RbAgBr₃ (P2₁/c) | DFT-r2SCAN | calculated density 4.45 g/cm^3 | energy above the lowest-energy combination of other phases 40 meV per atom | E_coh 2.54 eV atom⁻¹
K₂Au₇As₄ (C2) | the learned potential PET-MAD, at its own relaxed structure and not DFT's | average atomic volume at the MLIP-relaxed geometry 27.10 Å³/atom | MLIP formation energy of the MLIP-relaxed structure -0.221 eV atom⁻¹ | E_hull (ML potential only, no DFT relaxation) 32 meV per atom
ErRh3Ir3Ge4 (P-6m2) | DFT-r2SCAN | formation energy per atom -0.66 eV atom⁻¹
LiBaP (P6₃/mmc) | DFT-HSE06 | computed E_gap 1.69 eV
Mg2Ru4IrSi3 (R3m) | DFT-r2SCAN | shear modulus 115 GPa | E 295 GPa
NaPdF₄ (P2₁/c) | DFT-PBE | formation energy per atom -1.82 eV atom⁻¹
NaCaAs (F4̄3m) | DFT-r2SCAN | ε_elec from r2SCAN 5.72
Cs₂NaNiF₆ (C2/m) | r2SCAN+U | formation energy per atom -2.65 eV atom⁻¹
Ca₄Ta₂O₉ (C2), nonmagnetic calculation | DFT-r2SCAN | formation energy per atom -3.29 eV atom⁻¹
MnP₂O₆ (C2) | DFT-PBE | maximum local moment m_max 3.94 Bohr magnetons | energy gain of the FM state over the most stable alternative spin configuration -6.3 meV per magnetic atom
MnCl₃ (R3̄) | r2SCAN+U | formation energy per atom -1.17 eV atom⁻¹
Ba₄Cr₂S₄I₅ (I4/m) | r2SCAN+rVV10 | net spin moment 0.00 μB/atom
LiCu3Ru2O6 (C2/m) | DFT-r2SCAN | computed E_gap 0.42 eV
V₂MoO₆ (C2/m), transition: Curie | PBE force theorem | Curie-Weiss temperature ΘCW from force-theorem exchange parameters 483 K
CsLiAuSCl (Pnma) | DFT-r2SCAN | net spin moment 0.00 μB/atom
Fe₂AlVO₆ (P1) | r2SCAN+U | formation energy per atom -2.29 eV atom⁻¹
CaCuN (Pmmm) | DFT-r2SCAN | calculated density 4.28 g/cm^3 | energy above the lowest-energy combination of other phases 26 meV per atom
Ta2GaC MAX phase (P63/mmc) | DFT-r2SCAN | bulk modulus K 211 GPa
HoAu₄ (Pnma) | DFT-PBE | volume per atom 19.6 Å³/atom [measured: HoAu4 (I4/m): volume 18.48 Å³/atom (diffraction)]
Sr2Fe3RhSi4 (P-4m2) | DFT-r2SCAN | calculated density 5.26 g/cm^3 | energy above the lowest-energy combination of other phases 96 meV per atom | E_coh 4.59 eV atom⁻¹ | D(EF) 0.46 per eV per atom
Se (C2/m) | DFT-PBE | calculated density 4.03 g/cm^3 | energy above the lowest-energy combination of other phases 63 meV per atom | E_coh 2.57 eV atom⁻¹ [measured: Se (P3121): cohesive energy 54.3 kcal/mol; Se (phase not stated): density 4.79 g/cm³ (given as specific gravity)]
K₃Cr₄F₁₂ (R3̄m) | r2SCAN+U+rVV10 | computed E_gap 1.22 eV
KMo₂Br₇ (Fmm2) | DFT-HSE06 | net spin moment 0.00 μB/atom
double perovskite Gd₂MgIrO₆ | DFT-r2SCAN | maximum local moment m_max 6.85 Bohr magnetons | spontaneous magnetization 1.29 T | energy gain of the FM state over the most stable alternative spin configuration -8 meV per magnetic atom
V2SiC (P63/mmc) | DFT-r2SCAN | calculated density 5.27 g/cm^3 | energy above the lowest-energy combination of other phases 14 meV per atom | E_coh 5.99 eV atom⁻¹ | D(EF) 0.48 per eV per atom
Cs3SrCa2Bi3 (Pmmn) | DFT-PBE | net spin moment 0.00 μB/atom
VO₂F (Pmmn) | DFT-HSE06 | computed E_gap 3.26 eV
Li₂NiSi (P4/nmm) | DFT-r2SCAN | calculated density 3.45 g/cm^3 | energy above the lowest-energy combination of other phases 4 meV per atom | E_coh 3.49 eV atom⁻¹ | D(EF) 0.37 per eV per atom
Sr2WO5 (C2/m) | DFT-r2SCAN | net spin moment 0.00 μB/atom
LiBrF₆ (Fm3̄m) | DFT-HSE06 | computed lowest direct bandgap 5.32 eV
Dy₂O₂S (P3̄m1) | r2SCAN+rVV10 (remark: 4f moments left out) | net spin moment 0.00 μB/atom
Ca₃Co₂O₄Br₂ (Immm) | r2SCAN+rVV10 | formation energy per atom -2.20 eV atom⁻¹